## AlGe₃Sr₂ [P6̄m2]
HSE results
calculated E_gap: 0.0 eV

## BeCd₃S₂Te₂ [Cm]
optB88-vdW results
calculated E_gap: 0.7 eV

## La2CuGaSb [P4/mmm]
HISS results
calculated E_gap: 0.0 eV

## tungstenite (S₂W) [P6₃/mmc], pressurized to 1.5 GPa
GFN1-xTB (tight binding) results
calculated E_gap: 1.8 eV
experimental value: S2W (P63/mmc) at ambient pressure: band gap = 1.32 eV (indirect, bulk)

## zinc gallium selenide (ZnGa₂Se₄) [P4̄2m]
r²SCAN results
calculated E_gap: 1.7 eV
experimental value: ZnGa2Se4 (defective stannite, I-42m): band gap = 2.32 eV (single crystal, 298 K, optical absorption)

## GeSi₂ [P2/m]
HSEsol results
calculated E_gap: 1.0 eV

## intermetallic Zr₂Zn₃Ga [Pmm2]
SG4 results
calculated E_gap: 0.0 eV

## platinum indium fluoride (Pt₂InF₈) [C2/m], under biaxial strain of +1% in the (010) plane
HSE results
calculated E_gap: 0.0 eV

## Ta2MoVC4 [Pmm2]
HSE results
calculated E_gap: 0.0 eV

## OSe₃Te [P1]
HSE results
calculated E_gap: 2.1 eV

## Bi3SbSe4Te2 [Cm]
HSE06+D3(BJ) results
calculated E_gap: 0.4 eV

## Ga2SnS [I-42d]
GGA-PBEsol results
remark: doubtful: the gap is so narrow that the bands may be crossed or inverted
calculated E_gap: 0.1 eV

## InLaTe2 [R3m]
WC results
calculated E_gap: 0.6 eV

## KLaTl2I6 [R3]
optB88-vdW results
calculated E_gap: 2.8 eV

## lithium hafnium indium carbide (LiHf₄InC₂) [P6̄m2]
r2SCAN+D3(BJ)-ATM results
calculated E_gap: 0.0 eV

## AsS₄Sc₄ [I4/m]
HISS+SOC results
calculated E_gap: 0.0 eV

## Ge₃Si₄Sn [P3m1]
SCAN results
remark: doubtful: the gap is so narrow that the bands may be crossed or inverted
calculated E_gap: 0.0 eV

## strontium calcium zinc telluride (SrCaZnTe₃) [Cmcm]
HISS results
calculated E_gap: 2.6 eV

## lithium yttrium lutetium fluoride (LiYLuF₇) [Amm2]
HSE results
calculated E_gap: 8.2 eV

## magnesium zinc arsenide (MgZn₂As₂) [P3̄m1], same cell size and shape as MgZn₂P₂
MS2 results
calculated E_gap: 0.3 eV

## F₂Sr₂Te₂Zn [P4̄m2], under biaxial strain of +1.2% in the (100) plane
HSE results
calculated E_gap: 2.5 eV

## CaF2-type CoSi₂, under uniaxial strain of -2% in the [111] direction
r2SCAN-L results
calculated E_gap: 0.0 eV

## Al₂As₃B [P3m1], pressurized to 3 GPa
GGA-PBEsol results
calculated E_gap: 0.5 eV

## intermetallic Nb₅Ni [Cmmm], under biaxial strain of -2% in the (001) plane
HSE results
calculated E_gap: 0.0 eV

## KNa2PO3S [Cm], -0.5% biaxial strain in the (001) plane
DD-RSH-CAM results
calculated E_gap: 7.5 eV

## F₄Se [P2₁], pressurized to 0.5 GPa
SCAN0 results
calculated E_gap: 6.8 eV

## copper zinc gallium selenide (Cu₂ZnGa₂Se₅) [Cm]
GGA-PBEsol results
calculated E_gap: 0.0 eV

## Cl₄F₂K₂Mn [I4/mmm]
evGW0@r2SCAN results
calculated E_gap: 4.5 eV

## intermetallic V₄FeMo₃ [Fmmm]
HISS results
calculated E_gap: 0.0 eV

## O₃SZn₄ [I4̄2m]
DD-r2SCANH results
calculated E_gap: 3.0 eV

## platinum nickel silicide (Pt₅NiSi₃) [Amm2]
LDA results
calculated E_gap: 0.0 eV

## scandium aluminum nitride (Sc₆AlN₇) [Immm], under biaxial strain of -1.6% in the (001) plane
HSE12s results
calculated E_gap: 1.2 eV